{"compound": "MgZnO2", "space_group": "P4/mmm", "system": "under biaxial strain of -0.75% in the (001) plane", "method": "DFT (PBEsol)", "lattice constant a [Å]": 2.981, "lattice constant c [Å]": 4.267, "density [g/cm³]": 5.328, "mean distance to the nearest neighbour [Å]": 2.108, "shortest distance from Zn to its first shell of neighbours [Å]": 2.108, "longest distance from Zn to its first shell of neighbours [Å]": 2.133}
{"compound": "SnWO5", "space_group": "Cm", "method": "DFT (r2SCAN)", "lattice constant a [Å]": 12.54, "lattice constant b [Å]": 7.161, "lattice constant c [Å]": 7.137, "density [g/cm³]": 7.103, "mean distance to the nearest neighbour [Å]": 1.908, "β of the conventional cell [°]": 123.2}
{"compound": "perovskite Ti3AlC", "system": "under an applied pressure of 2 GPa", "method": "DFT (PBEsol)", "lattice constant a [Å]": 4.125, "density [g/cm³]": 4.321, "mean distance to the nearest neighbour [Å]": 2.233, "shortest distance from C to its first shell of neighbours [Å]": 2.062, "longest distance from C to its first shell of neighbours [Å]": 2.062, "change in volume [%]": -1.192, "lab value": "Ti3AlC (Pm-3m) at ambient pressure: a = 4.156 Å (powder)"}
{"compound": "LaFe3Sn2", "space_group": "P6/mmm", "system": "under biaxial strain of +0.8% in the (0001) plane", "method": "DFT (PBE)", "lattice constant a [Å]": 5.691, "lattice constant c [Å]": 4.220, "density [g/cm³]": 7.630, "mean distance to the nearest neighbour [Å]": 2.776, "shortest distance from Sn to its first shell of neighbours [Å]": 2.674, "longest distance from Sn to its first shell of neighbours [Å]": 2.674}
{"compound": "LuGaO3", "space_group": "P6_3/mmc", "method": "DFT (PBE)", "lattice constant a [Å]": 3.458, "lattice constant c [Å]": 11.72, "density [g/cm³]": 8.008, "mean distance to the nearest neighbour [Å]": 2.005, "lab value": "LuGaO3 (phase not stated): density = 8.8 g/cm³"}
{"compound": "Sb2Te3", "space_group": "R-3m", "system": "under biaxial strain of -2% in the (0001) plane", "method": "PBE+D3(BJ)", "lattice constant a [Å]": 4.189, "lattice constant c [Å]": 30.46, "density [g/cm³]": 6.740, "mean distance to the nearest neighbour [Å]": 3.017, "shortest distance from Sb to its first shell of neighbours [Å]": 2.988, "longest distance from Sb to its first shell of neighbours [Å]": 3.135, "lab value": "unstrained Sb2Te3 (R-3m): density = 6.57 g/cm³; unstrained Sb2Te3 (tellurantimony, tellurobismuthite type, R-3m): a = 4.25, c = 30.4 Å"}
{"compound": "In2CO", "space_group": "R-3m", "system": "-2.4% uniaxial deformation along [0001]", "method": "DFT (PBE)", "lattice constant a [Å]": 3.446, "lattice constant c [Å]": 16.13, "density [g/cm³]": 7.735, "mean distance to the nearest neighbour [Å]": 2.374, "shortest distance from O to its first shell of neighbours [Å]": 2.462, "longest distance from O to its first shell of neighbours [Å]": 2.462}
{"compound": "SnSiO4", "space_group": "Cmmm", "system": "under an applied pressure of 6 GPa", "method": "DFT (PBE)", "lattice constant a [Å]": 6.274, "lattice constant b [Å]": 6.436, "lattice constant c [Å]": 2.960, "density [g/cm³]": 5.857, "mean distance to the nearest neighbour [Å]": 1.838, "mean distance from the Sn site to its 6 nearest neighbours [Å]": 2.042}